Calculated properties

monoclinic ordered CuS0.5Te0.5 (space group #8) (in the unit cell of Mn2STe) was studied in DFT-HSE06, where its calculated E_gap equals 0.00 eV.
Within PBE+D3, rhombohedral ordered Cd0.5Hg0.5S0.5Se0.5 (space group #160) (at 2 GPa) is found to have a calculated E_gap of 0.00 eV.
triclinic Li2ZnTiH8 (space group #2) (at 15 GPa) was studied in DFT-PBEsol, where its calculated E_gap equals 0.00 eV.
orthorhombic Pb2SnHfS6 (space group #38) was studied in DFT-PBEsol, where its calculated E_gap equals 0.00 eV.
Within DFT-r2SCAN, MgNi2Sn (space group Fm-3m) is found to have a calculated E_gap of 0.00 eV.
Al3As2Sb (space group P3m1) (+1% biaxial strain in the (10-10) plane) was studied in DFT-PBEsol, where its calculated E_gap equals 0.53 eV.
MgZnSi2O6 (space group R3) (-1.2% uniaxial strain along [11-20]) was studied in DFT-r2SCAN, where its calculated E_gap equals 5.52 eV.
tetragonal NaZnP (space group #129) (under uniaxial strain of -1.5% in the [001] direction) was studied in DFT (LDA), where its calculated E_gap equals 0.68 eV.
Within PBE+D3(BJ), monoclinic ordered Sn0.125Ge0.125Si0.75O2 (space group #5) (biaxial ε∥ = -1%, (010) plane) is found to have a calculated E_gap of 4.00 eV.
rhombohedral In4Ga3As7 (space group #160) (R3m-ordered, unlike-pair fraction 14%) was studied in DFT-PBE, where its calculated E_gap equals 0.00 eV.
Within r2SCAN+rVV10, TiTaTe4 (space group P-3m1) is found to have a calculated E_gap of 0.00 eV.
When unstrained Bi2S3 (Pnma) is measured, the band gap is 1.3 eV (direct). orthorhombic Bi2S3 (biaxial ε∥ = -2.4%, (001) plane) was studied in PBE+D3(BJ), where its calculated E_gap equals 1.12 eV.
Within DFT-PBEsol, a 2D sheet of HfSnSiGeTe8 (remark: doubtful: so small a gap may close between the k-points) is found to have a calculated E_gap of 0.02 eV.
Within DFT-r2SCAN, cubic BaSrMgReO6 (space group #216) (under uniaxial strain of +1.5% in the [001] direction) is found to have a calculated E_gap of 0.00 eV.
Experimentally, unstrained ScN (Fm-3m) has a band gap of 0.9 eV. Within SCAN, rock-salt ScN (space group #225) (biaxial ε∥ = -2.25%, (001) plane) is found to have a calculated E_gap of 0.18 eV.
Li3Hg (space group Fm-3m) (-0.8% biaxial strain in the (110) plane) was studied in revPBE+D3(BJ), where its calculated E_gap equals 0.00 eV.
When unstrained ZrO2 (phase not stated) is measured, the band gap is 5.8 eV (indirect). ferroelectric orthorhombic ZrO2 (biaxial ε∥ = -2.4%, (100) plane) was studied in DFT-PBE, where its calculated E_gap equals 3.83 eV.
Within HSE06@PBE, tetragonal LaBiAl2O6 (space group #121) is found to have a calculated E_gap of 4.01 eV.
Within DFT-PBE, hexagonal BeSc2P2S (space group #187) is found to have a calculated E_gap of 0.41 eV.
Experimentally, unstrained TaTe2 (C2/m) has a band gap of 0 eV (metallic, no gap). 1T'-TaTe2 (space group #12) (under uniaxial strain of -1.5% in the [100] direction) was studied in DFT (LDA), where its calculated E_gap equals 0.00 eV.
monoclinic In2AlAs3 (space group #8) (ordered, space group Imm2) was studied in DFT-PBE (remark: doubtful: the gap is so narrow that the bands may be crossed or inverted), where its calculated E_gap equals 0.13 eV.
Experimentally, unstrained Ge2Sb2Te5 (hexagonal, P-3m1) has an optical gap of 0.5 eV. Within PBE0@PBE, hexagonal Ge2Sb2Te5 (space group P-3m1) (+1.8% shear strain between [11-20] and [0001]) (remark: doubtful: the k-points may have missed a band edge, or a crossing of bands) is found to have a calculated E_gap of 0.98 eV.
Within GW (G₀W₀@PBE), tetragonal PbAl2Te4 (space group #97) is found to have a calculated E_gap of 1.09 eV.
Measurements on In0.25Ga0.75N (alloy, P63mc) find a band gap of 2.55 eV (film, 105 nm, 295 K, optical transmission). Within HSE06@PBE, monoclinic ordered In0.25Ga0.75N (space group #8) (biaxial ε∥ = -1%, (100) plane) is found to have a calculated E_gap of 1.98 eV.
Within GW (G₀W₀@PBE), cubic SrF2 (space group Fm-3m) (-1% biaxial strain in the (110) plane) is found to have a calculated E_gap of 10.21 eV.
Within optB88-vdW, SnSi4C2Ge3 (space group Cm) (+1% uniaxial strain along [001]) is found to have a calculated E_gap of 0.00 eV.
When unstrained GaP0.5As0.5 (alloy, F-43m) is measured, the band gap is 2.0 eV (300 K). monoclinic ordered GaP0.5As0.5 (space group #8) (biaxial ε∥ = -1%, (100) plane) was studied in HSE06@PBE, where its calculated E_gap equals 1.91 eV.
Within GW (G₀W₀@LDA), trigonal BaMg2P2 (space group #164) is found to have a calculated E_gap of 1.95 eV.
Within DFT (LDA), Cs2PbSnBr6 (space group Fm-3m) (+1.6% uniaxial strain along [001]) is found to have a calculated E_gap of 0.91 eV.
In experiments on SrTiO3 (Pm-3m), the band gap is 3.3 eV (cubic perovskite, indirect, approximate). cubic SrTiO3 was studied in DFT-HSE06, where its calculated E_gap equals 3.20 eV.
As measured, In2O3 (Ia-3) has a band gap of 2.72 eV (single crystal, indirect, optical absorption). In2O3 (space group P-4m2) was studied in DFT (LDA), where its calculated E_gap equals 0.00 eV.
Ir2Cu (space group I4/mcm) (on the lattice of Co2Cu) was studied in DFT-PBEsol, where its calculated E_gap equals 0.00 eV.